MACE-MPA-0 (machine-learned potential) gives the (112̄0) Ba₂N surface (R3̄m) (11.8 Å film) a surface energy γ of 0.21 J/m^2. PET-OMat-S (machine-learned potential) gives NbCr₂Ga (Ama2) a formation enthalpy of 0.02 eV atom⁻¹. DFT-LDA gives a 2D sheet of molybdomenite (PbSeO₃) (2 layers) a cleavage energy of 1.07 J/m^2. r2SCAN meta-GGA gives GaAl₅ (C2/m) a DOS near EF (about ±0.2 eV) of 0.378 states/eV per atom. Measurements on TiO2 (rutile, P42/mnm) find a mean surface energy of 2.2 J/m² (surface enthalpy). GGA-PBE gives the (100) surface of rutile TiO2 (P42/mnm) (6.9 Å film) a surface energy γ of 0.73 J/m^2. r2SCAN meta-GGA gives the (001) Al₄GeO₈ surface (C2/m) (22.8 Å film) an ionization potential (IP) of 6.87 eV. PW91 predicts that the (010) TiVO₄ surface (Cmmm) (13.2 Å film) has a DOS near EF (about ±0.2 eV) of 0.361 states/eV per atom, a spin polarization near the Fermi level of 99.99 % and a largest atomic spin magnetic moment of 1.083 μB. In experiments on ZnTe (P63mc), the band gap is 2.3 eV (nanostructure, micro-photoluminescence of single nanowires at room temperature). HSE06@PBE predicts that wurtzite ZnTe (P63mc) has a calculated direct band gap of 2.226 eV. DFT-LDA gives Ti3Mo3Ga4 (Amm2) (remark: doubtful: it includes the strain energy of another functional's geometry) a formation enthalpy of -0.33 eV atom⁻¹. PET-MAD-S 1.6 (machine-learned potential) gives HfZrTi₂O₈ (P4̄m2) a V/N of 10.6 Å^3/atom. PBE+D3(BJ) gives SbVC₂ (R3m) a V/N of 16.0 Å^3/atom. DFT-LDA gives the (100) SrLaCuO₄ surface (I4mm) (9.5 Å film) a surface energy γ of 1.33 J/m^2.